Within MEAM (force field), B2 CuPd [Pm-3m] (+2% biaxial strain in the (001) plane) (remark: without LO-TO splitting) is found to have an ω_max(Γ) of 176 cm-1.
Within DFT-LDA, In2AlAs2Sb [Imm2] (ε_[001] = +2%, uniaxial) (remark: without LO-TO splitting) is found to have an ω_max(Γ) of 333 cm-1.
Within PET-OMat-S (machine-learned potential), ZrTaSi4 [F222] (remark: without LO-TO splitting) is found to have an ω_max(Γ) of 398 cm-1.
ordered Si0.5Ge0.5 [P-3m1] ((0001)-plane biaxial strain: +4.5%) was studied in GFN1-xTB (tight binding) (remark: without LO-TO splitting), where its ω_max(Γ) equals 340 cm-1. As measured, Si0.5Ge0.5 (diamond-type random alloy, Fd-3m) has a highest zone-centre phonon of 490 cm⁻¹ (film, 300 K, Raman scattering).
Within WC, RbLaS2 [R-3m] (+1% biaxial strain in the (0001) plane) (remark: without LO-TO splitting) is found to have an ω_max(Γ) of 239 cm-1.
YSc6AlN8 [Pmm2] was studied in MACE-MPA-0 (machine-learned potential) (remark: without LO-TO splitting), where its ω_max(Γ) equals 641 cm-1.
WCrO6 [P6/mmm] was studied in PET-OMat-S (machine-learned potential) (remark: without LO-TO splitting), where its ω_max(Γ) equals 953 cm-1.
AlTaO4 [I-4m2] ((001)-plane biaxial strain: -3%) was studied in DFT (PBE) (remark: without LO-TO splitting), where its ω_max(Γ) equals 793 cm-1.
Within PET-OMat-S (machine-learned potential), In4AsSb3 [P-43m] (on the lattice of Ga4AsSb3) (remark: without LO-TO splitting) is found to have an ω_max(Γ) of 249 cm-1.
Sr2RuPbO6 [I4/m] was studied in MACE-MPA-0 (machine-learned potential) (remark: without LO-TO splitting), where its ω_max(Γ) equals 470 cm-1.
K5LiSe3 [P-62m] was studied in PET-OMat-S (machine-learned potential) (remark: without LO-TO splitting), where its ω_max(Γ) equals 370 cm-1.
A 2D sheet of MoSe2 was studied in Stillinger-Weber (force field) (remark: without LO-TO splitting), where its ω_max(Γ) equals 403 cm-1.
NaTaN2 [R-3m] (+4.5% (0001) biaxial strain, out-of-plane dimension fixed) was studied in DFT (PBEsol) (remark: without LO-TO splitting), where its ω_max(Γ) equals 609 cm-1.
ordered AlP0.75As0.25 [Amm2] was studied in GFN1-xTB (tight binding) (remark: without LO-TO splitting), where its ω_max(Γ) equals 384 cm-1.
Within DFT (PBE), WO3 [Cmcm] (-3% uniaxial strain along [100], other dimensions held) (remark: without LO-TO splitting) is found to have an ω_max(Γ) of 987 cm-1.
h-ScN [P63/mmc] (-3% uniaxial strain along [0001]) was studied in revPBE+D3(BJ)-ATM (remark: without LO-TO splitting), where its ω_max(Γ) equals 550 cm-1. When ScN (Fm-3m) is measured, the highest zone-centre phonon is 340.7 cm⁻¹ (film, spectroscopic ellipsometry).
LaYRu4P4 [C2/m] was studied in MACE-MPA-0 (machine-learned potential) (remark: without LO-TO splitting), where its ω_max(Γ) equals 331 cm-1.
α-Ti [P6_3/mmc] (+2.4% (0001) biaxial strain, out-of-plane dimension fixed) was studied in MEAM (force field) (remark: without LO-TO splitting), where its ω_max(Γ) equals 239 cm-1.
Within PET-MAD-S 1.6 (machine-learned potential), hexagonal Ag2O [P-3m1] (+3% biaxial strain in the (0001) plane) (remark: without LO-TO splitting) is found to have an ω_max(Γ) of 309 cm-1. As measured, unstrained Ag2O (Pn-3m) has a highest zone-centre phonon of 540 cm⁻¹ (powder, 300 K, far-infrared absorption).
GeSn2SiO8 [Cmm2] was studied in MACE-MPA-0 (machine-learned potential) (remark: without LO-TO splitting), where its ω_max(Γ) equals 800 cm-1.
Within DFT (PBEsol), In6Se [R-3m] (remark: without LO-TO splitting) is found to have an ω_max(Γ) of 204 cm-1.
Within GFN1-xTB (tight binding), Mo3ReS8 [Pmm2] (remark: doubtful: it relaxed to a cell whose proportions differ from the given one's by over 8%; without LO-TO splitting) is found to have an ω_max(Γ) of 402 cm-1.
Within BLYP, Al2NP [R3m] (remark: without LO-TO splitting) is found to have an ω_max(Γ) of 608 cm-1.
Within MACE-MPA-0 (machine-learned potential), a 2D sheet of MgI2 (uniaxial strain εyy = -0.8%, y in-plane and ⊥ shortest lattice vector) (remark: without LO-TO splitting) is found to have an ω_max(Γ) of 296 cm-1.
WTiV2O8 [Cmmm] was studied in PET-OMat-S (machine-learned potential) (remark: without LO-TO splitting), where its ω_max(Γ) equals 864 cm-1.
Within MACE-MPA-0 (machine-learned potential), PdAuSn8 [C222] (remark: without LO-TO splitting) is found to have an ω_max(Γ) of 138 cm-1.
ordered Mg0.5Zn0.5F2 [Cmmm] was studied in DFT (PBE) (remark: without LO-TO splitting), where its ω_max(Γ) equals 491 cm-1.
Within DFT (PBE), LuTaO4 [P-4m2] (remark: without LO-TO splitting) is found to have an ω_max(Γ) of 638 cm-1.
Within SevenNet-l3i5 (machine-learned potential), orthorhombic BaTiO3 (remark: without LO-TO splitting) is found to have an ω_max(Γ) of 553 cm-1. Measurements on it find a highest zone-centre phonon of 532 cm⁻¹ (Raman scattering).
Within DFT (PBEsol), CuGaC2O6 [R-3] (remark: without LO-TO splitting) is found to have an ω_max(Γ) of 1384 cm-1.
D019 YAl3 [P63/mmc] (-1.2% biaxial strain in the (0001) plane) was studied in DFT-LDA (remark: without LO-TO splitting), where its ω_max(Γ) equals 334 cm-1.
Within DFT (PBEsol), LiTaO3 [P2_1/c] (remark: without LO-TO splitting) is found to have an ω_max(Γ) of 920 cm-1.